First-principles data

When SrPbZr₂O₆ (P4/mmm, no. 123) is calculated with LDA (remark: doubtful), the hole mass (harmonic mean over directions) is 1.505 m_e. When ZrSiC₂ (P3m1, no. 156) is calculated with HSE06, the computed smallest direct gap is 1.361 eV. When zirconium diantimonide (ZrSb₂) (Fddd, no. 70) ((100) biaxial strain, ε = -1.5%) is calculated with PBE, the longest distance from Sb to its first shell of neighbours is 3.251 Å and the strain normal to the (100) plane is 1.220 %. When a two-dimensional structure of cadmium diiodide (CdI₂) is calculated with vdW-DF2, the lowest optical phonon at the zone centre (negative if imaginary) is 42.20 cm⁻¹. We ran PBEsol on CsP₄F₁₃ (I4̄, no. 82) (remark: without LO-TO splitting) and found that its top optical phonon is 815 cm-1. When KV₄O₉ (Pmn2₁, no. 31) is calculated with r2SCAN, the largest spin moment on one atom is 1.040 μB. When PbHgSSe (Pmm2, no. 25) is calculated with PET-MAD-S 1.6 (machine-learned potential), the volume is 27.5 Å³/atom. When ordered Si₀.₅Ge₀.₅ (P3̄m1, no. 164) ((112̄0) biaxial strain, ε = +2.4%) is calculated with PET-OMat-S (machine-learned potential) (remark: without LO-TO splitting), the top optical phonon is 457 cm-1. When Si0.5Ge0.5 (diamond-type random alloy, Fd-3m) is measured, the highest zone-centre phonon is 490 cm⁻¹ (film, 300 K, Raman scattering). When V₃Pb (P6₃/mmc, no. 194) (using the V₃Sn cell parameters) is calculated with rSCAN, the computed band gap is 0.00 eV. In experiments on unstrained V3Pb (A15, Pm-3n), the band gap is 0 eV (a metal, no gap). We ran PBE+D3(BJ) on TiZrS4 (P3m1) (remark: without LO-TO splitting) and found that its top optical phonon is 365 cm-1. When MgZn2O3 (Cm) (+2.4% biaxial strain in the (100) plane) is calculated with MACE-MPA-0 (machine-learned potential), the energy relative to the unstrained cell is 7.430 meV/atom and the mean in-plane stress, positive in tension is 3.968 GPa. When PbSi₄Ge₅ (I4̄m2, no. 119) is calculated with PBE (remark: doubtful), the density of states within about 0.2 eV of the Fermi level is 0.065 states/eV per atom. When HfWMo₂N₄ (C2/m, no. 12) is calculated with r2SCAN, the lattice constant a is 12.48 Å, the lattice constant b is 2.923 Å, the lattice constant c is 5.009 Å, the density is 12.09 g/cm³, the mean distance to the nearest neighbour is 2.183 Å and the β of the conventional cell is 113.4 °. When Ga4Te2SeS (P3m1) (P3m1 order with 0% unlike pairs) is calculated with PET-MAD-S 1.6+D3(BJ) (machine-learned potential), the energy relative to the P3m1 order with 25% unlike pairs is 2.015 meV/atom. We ran PBEsol on a two-dimensional structure of W₂Mo₂S₅Se₃ (+2.4% in-plane uniaxial strain perpendicular to the shortest lattice vector) (remark: doubtful) and found that its hole mass (harmonic mean over directions) is 0.511 m_e. We ran PET-OMAD-S (machine-learned potential) on Nb₃B₄ (Immm, no. 71) ((001) biaxial strain, ε = -3%) and found that its energy relative to the unstrained cell is 32.67 meV/atom and its mean in-plane stress, positive in tension is -17.84 GPa. We ran optB88-vdW on SbTaN₂O (Fmmm, no. 69) and found that its volume is 13.3 Å³/atom. We ran SevenNet-0 (machine-learned potential) on Sn₄Ge₂SeTe₅ (P3m1, no. 156) ((0001) biaxial strain, ε = +3%) and found that its volume is 31.4 Å³/atom. We ran PBE on Mg₆Zn₂GaN (P4/mmm, no. 123) and found that its energy of formation is 0.07 eV/atom. When CsLaSeTe (Pmm2, no. 25) is calculated with LAK (remark: doubtful: it includes the strain energy of another functional's geometry), the energy of formation is -1.59 eV/atom. When ordered AlP₀.₄As₀.₆ (Imm2, no. 44) is calculated with PBEsol, the computed smallest direct gap is 1.317 eV. When MgMnTe₂ (P3̄m1, no. 164) is calculated with PET-OMat-S (machine-learned potential) (remark: not the ground state; without LO-TO splitting), the top optical phonon is 236 cm-1. We ran LDA on Cd4SSe2Te (P3m1) (remark: doubtful: it includes the strain energy of another functional's geometry) and found that its energy of formation is -0.50 eV/atom. We ran MACE-MPA-0 (machine-learned potential) on MnP-type nickel monosilicide (Pnma, no. 62) ((001) biaxial strain, ε = +1%) and found that its energy relative to the unstrained cell is 1.850 meV/atom and its mean in-plane stress, positive in tension is 2.411 GPa.